DFT results

r²SCAN run on Pt9WMg2(1 1 3) surface (#123) finished: surface formation energy = 1.84 J/m²
HSE06 run on Mn4CdSe8 (#216) finished: computed band-gap energy = 0.00 eV
r2SCAN with the gap of HSE06, with independent particles run on Tl2Se (P31m) finished: highest principal refractive index n_max (1310 nm) = 4.23
r2SCAN+rVV10 run on GaInAg2Se4 (#82) finished: density = 5.70 g/cm³, decomposition energy (negative if stable) = 1 meV per atom, atomization energy per atom = 3.35 eV atom⁻¹
r²SCAN run on n = 3 Ruddlesden–Popper Ti3Sr4O10 finished: density = 5.06 g/cm³, decomposition energy (negative if stable) = -1 meV per atom, atomization energy per atom = 6.33 eV atom⁻¹
r²SCAN run on IrSi (#198) finished: volume = 13.2 Å³/atom; vs experimental value: IrSi (Pnma): volume 13.99 Å³/atom (diffraction)
r²SCAN run on IrLa2O6 (#136) finished: heat of formation = -2.36 eV atom⁻¹
r²SCAN run on IrSr2O3 (#71) finished: volume = 15.1 Å³/atom
r2SCAN+rVV10 run on ScNdBr3 (#12) (remark: 4f levels left out) finished: computed minimum direct band gap = 0.75 eV
r²SCAN run on Sn2TiO6 (#136) finished: lattice thermal conductivity along the most conductive direction at 300 K (BTE, r2SCAN) = 21.08 W/mK
r²SCAN run on Ag5Al3 (Amm2) finished: bulk modulus B_0 = 108 GPa
r²SCAN run on Be2SiO4 (R-3), (21-31) surface finished: surface formation energy = 1.41 J/m²